Computed values

Within DFT (PBEsol), SnRhMgSc (space group F4̄3m) is found to have a calculated minimum vertical gap between the valence and conduction bands of 1.17 eV.
Within HSE06 hybrid DFT, VO (space group Cmcm) is found to have a calculated minimum vertical gap between the valence and conduction bands of 3.37 eV.
Nb₃TiTe₃I₅ (space group Cm) was studied in HSE06 hybrid DFT, where its calculated minimum vertical gap between the valence and conduction bands equals 1.06 eV.
Within HSE06 hybrid DFT, Hf₅Ca₂O₁₂ (space group C2) is found to have a calculated minimum vertical gap between the valence and conduction bands of 5.05 eV, a calculated E_g^SOC of 5.06 eV, a density ρ of 7.82 g/cm³ and a formation energy with respect to competing phases of 107 meV/atom.
Within HSE06 hybrid DFT, Ba3CaMg5Bi6 (space group P31m) is found to have a calculated minimum vertical gap between the valence and conduction bands of 1.12 eV.
Within HSE06 hybrid DFT, Sc₂TeSe₂ (space group Immm) is found to have a calculated minimum vertical gap between the valence and conduction bands of 2.06 eV.
pyrite-type manganese ditelluride (space group Pa3̄) was studied in HSE06 hybrid DFT, where its calculated minimum vertical gap between the valence and conduction bands equals 0.67 eV.
Within HSE06 hybrid DFT, Ga₂ZnAs₂S (space group Imm2) is found to have a calculated minimum vertical gap between the valence and conduction bands of 1.85 eV.
Within r2SCAN+U, perovskite TiYO₃ is found to have a calculated minimum vertical gap between the valence and conduction bands of 1.27 eV. In the lab, it shows a band gap of 0.6 eV (single crystal, 4 K, absorption onset).
Within HSE06 hybrid DFT, HfZr2Ta2O11 (space group Pnma) is found to have a calculated minimum vertical gap between the valence and conduction bands of 3.90 eV.
Within HSE06 hybrid DFT, BiAsTeSeS (space group R3m) is found to have a calculated minimum vertical gap between the valence and conduction bands of 0.57 eV.
Within HSE06 hybrid DFT, lutetium(III) phosphate (space group P6₂22) is found to have a calculated minimum vertical gap between the valence and conduction bands of 7.15 eV. Measurements on LuPO4 (I41/amd) find a band gap of 8.27 eV (approximate value).
zinc-blende MnSe (space group F-43m) was studied in HSE06 hybrid DFT, where its calculated minimum vertical gap between the valence and conduction bands equals 3.22 eV. In experiments on MnSe (F-43m), the band gap is 3.4 eV (film).
CuCoZr₂Ge₂ (space group I4̄2d) was studied in r2SCAN meta-GGA, where its calculated minimum vertical gap between the valence and conduction bands equals 0.90 eV.
Within HSE06 hybrid DFT, SnSrF₄ (space group P4/nmm) is found to have a calculated minimum vertical gap between the valence and conduction bands of 4.64 eV.
BiGeC₂NH₈S₄ (space group P2₁) was studied in HSE06 hybrid DFT, where its calculated minimum vertical gap between the valence and conduction bands equals 3.01 eV and its calculated E_g^SOC equals 2.40 eV.
Within HSE06+D3, Pb₂Li₂Te₃ (space group R3̄m) is found to have a calculated minimum vertical gap between the valence and conduction bands of 1.61 eV, a density ρ of 6.91 g/cm³ and a formation energy with respect to competing phases of 28 meV/atom.
cesium metaniobate (space group P2₁/c) was studied in r2SCAN meta-GGA, where its calculated minimum vertical gap between the valence and conduction bands equals 4.03 eV.
Within HSE06 hybrid DFT, Ti₂HfO₆ (space group I4₁/amd) is found to have a calculated minimum vertical gap between the valence and conduction bands of 3.83 eV.
GeNb₂Te₄ (space group P1̄) was studied in HSE06 hybrid DFT, where its calculated minimum vertical gap between the valence and conduction bands equals 0.49 eV.
cubic KSF (space group Fm3̄m) was studied in HSE06 hybrid DFT, where its calculated minimum vertical gap between the valence and conduction bands equals 9.93 eV. As measured, it has an optical gap of 9.6 eV (powder, 7.3 K, exciton peak in synchrotron VUV luminescence excitation spectrum).
Within HSE06 hybrid DFT, In₂AuLa₃Se₈ (space group I4̄2d) is found to have a calculated minimum vertical gap between the valence and conduction bands of 2.46 eV.
Within HSE06 hybrid DFT, ordered In₀.₅Ga₀.₅As (space group Pna2₁) is found to have a calculated minimum vertical gap between the valence and conduction bands of 0.90 eV. Experimentally, In0.5Ga0.5As (alloy, F-43m) has a band gap of 0.72 eV (polycrystal, 300 K, direct, n = 5e16 to 2.5e18 cm-3, photoconductivity).
BeF2 (space group P42/nmc) was studied in HSE06 hybrid DFT, where its calculated minimum vertical gap between the valence and conduction bands equals 11.26 eV.
Within HSE06 hybrid DFT, Rb12Th6Se19 (space group P1) is found to have a calculated minimum vertical gap between the valence and conduction bands of 3.18 eV and a calculated E_g^SOC of 3.08 eV.
GaOCl (space group Pca21) was studied in HSE06+D3, where its calculated minimum vertical gap between the valence and conduction bands equals 4.37 eV, its density ρ equals 3.42 g/cm³ and its formation energy with respect to competing phases equals 1 meV/atom.
Within HSE06 hybrid DFT, dimercury oxide (space group P3₁21) is found to have a calculated minimum vertical gap between the valence and conduction bands of 1.44 eV.
PbSn2GeTe4 (space group Cm) was studied in HSE06 hybrid DFT, where its calculated minimum vertical gap between the valence and conduction bands equals 0.23 eV.
AlLaSr₂Ge₂O₉ (space group Cmcm) was studied in HSE06 hybrid DFT, where its calculated minimum vertical gap between the valence and conduction bands equals 5.16 eV.
Within HSE06 hybrid DFT, silicon(IV) selenide (space group I4̄2d) is found to have a calculated minimum vertical gap between the valence and conduction bands of 3.53 eV, a density ρ of 3.87 g/cm³ and a formation energy with respect to competing phases of 39 meV/atom. As measured, SiSe2 (Ibam) has a density of 3.65 g/cm³.
Within r2SCAN meta-GGA, PtRh₃Y₃LaSbTe₃ (space group Amm2) is found to have a calculated minimum vertical gap between the valence and conduction bands of 0.52 eV.
sodium metaniobate (space group R3̄) was studied in r2SCANh, where its calculated minimum vertical gap between the valence and conduction bands equals 5.43 eV, its calculated E_g^SOC equals 5.40 eV, its density ρ equals 4.20 g/cm³ and its formation energy with respect to competing phases equals 28 meV/atom. As measured, NaNbO3 (Pbcm) has a smallest direct gap of 4.45 eV (295 K, spectroscopic ellipsometry) and an optical gap of 3.5 eV (at an unstated temperature, by electron energy-loss spectroscopy, on a polycrystal). As measured, NaNbO3 (lueshite, Pbcm) has a density of 4.44 g/cm³.